YTiGe (I4/mmm): calculated and measured properties

Lattice constant c: calculated: r2SCAN meta-GGA 15.44 Å | expt.: 15.258 Å (diffraction)
Volume: calculated: BEEF-vdW 21.21 Å³/atom; DFT-LDA 19.64 Å³/atom; DFT (PBE) 21.2 Å³/atom; r2SCAN meta-GGA 21.17 Å³/atom; PET-OMat-S (machine-learned potential) 21.1 Å³/atom; r²SCAN+rVV10 20.97 Å³/atom; SevenNet-0 (machine-learned potential) 21.26 Å³/atom; vdW-DF-cx 20.41 Å³/atom; DFT (PBEsol) 20.34 Å³/atom | expt.: 20.85 Å³/atom (diffraction)
Lattice constant a: calculated: r2SCAN meta-GGA 4.057 Å | expt.: 4.049 Å (diffraction)